Mn2CoPd intermetallic [#123] was studied in TPSS, where its atomic volume equals 13.1 Å3/atom.
PbTi2SnO6 (lead titanium tin oxide) [#123] (at p = 3 GPa) was studied in GGA-PBE, where its atomic volume equals 12.2 Å3/atom.
FeCoPdCu intermetallic [#47] (biaxially strained by +3% in the (001) plane) was studied in GGA-PBEsol, where its atomic volume equals 12.4 Å3/atom.
Hf4CoIr3Sb4 (hafnium cobalt iridium antimonide) [#215] was studied in LAK, where its atomic volume equals 20.7 Å3/atom.
LiInOTe [#25] (biaxially strained by -2.25% in the (001) plane) was studied in GGA-PBEsol, where its atomic volume equals 21.3 Å3/atom.
Experimentally, TaCo3 (Pm-3m) at ambient pressure has a volume of 12.36 Å³/atom (diffraction). TaCo3 intermetallic [#156] (at p = 5 GPa) was studied in GGA-PBEsol, where its atomic volume equals 11.5 Å3/atom.
Within GGA-PBEsol, KBiHf2O6 (potassium bismuth hafnium oxide) [#123] is found to have an atomic volume of 13.6 Å3/atom.
AlInGa6P2As6 [#8] was studied in SevenNet-l3i5+D3(BJ) (machine-learned potential), where its atomic volume equals 22.8 Å3/atom.
In4P3Sb [#38] (under uniaxial strain of +2.4% in the [010] direction) was studied in DFT-LDA, where its atomic volume equals 27.3 Å3/atom.
As measured, SnF2 (P212121) has a volume of 18.11 Å³/atom (diffraction). Within GGA-PBEsol, β-stannous fluoride [#19] is found to have an atomic volume of 17.1 Å3/atom.
wurtzite germanium carbide [#186] was studied in PET-OMat-S (machine-learned potential), where its atomic volume equals 12.2 Å3/atom.
Mo4Se3Te5 [#6] was studied in r2SCAN+D3(BJ), where its atomic volume equals 23.8 Å3/atom.
Li4Nb3Mn3Te2O16 [Cm] (-1.2% uniaxial strain along [010]) was studied in PET-OMat-S (machine-learned potential) (remark: not the ground state), where its atomic volume equals 12.7 Å3/atom.
Within GFN1-xTB (tight binding), SiGe [#156] (under uniaxial strain of -1% in the [1-100] direction) is found to have an atomic volume of 23.1 Å3/atom.
Within MACE-MPA-0 (machine-learned potential), TiNbGe2 (titanium niobium germanide) [#65] (at p = 2.5 GPa) is found to have an atomic volume of 16.3 Å3/atom.
MoWO6 (molybdenum tungsten oxide) [#99] (biaxially strained by -0.8% in the (001) plane) was studied in SevenNet-0 (machine-learned potential), where its atomic volume equals 14.4 Å3/atom.
Within CHGNet 0.3.0 (machine-learned potential), SiGe5N8 [#6] (biaxially strained by +1.2% in the (001) plane) is found to have an atomic volume of 12.5 Å3/atom.
K3ScF2Cl4 [#139] was studied in r²SCAN, where its atomic volume equals 36.3 Å3/atom.
YGe3 (yttrium germanide) [#63] (biaxially strained by -3% in the (001) plane) was studied in GGA-PBEsol, where its atomic volume equals 19.3 Å3/atom.
ditungsten nitride (W2N) [#166] was studied in PET-OMAD-S (machine-learned potential), where its atomic volume equals 11.9 Å3/atom.
Si5CGe4 [#160] (under uniaxial strain of -2% in the [0001] direction) was studied in MACE-MPA-0 (machine-learned potential), where its atomic volume equals 19.4 Å3/atom.
Within GGA-PBEsol, ZrTi3Ge4Si4 [#5] (under uniaxial strain of +0.5% in the [001] direction) is found to have an atomic volume of 15.3 Å3/atom.
Within GGA-PBEsol, InGa2Sb2As [#156] (biaxially strained by -0.5% in the (11-20) plane) is found to have an atomic volume of 28.4 Å3/atom.
Th3Al2 [P4/mbm] (+3% biaxial strain in the (001) plane) was studied in GGA-PBEsol, where its atomic volume equals 27.2 Å3/atom.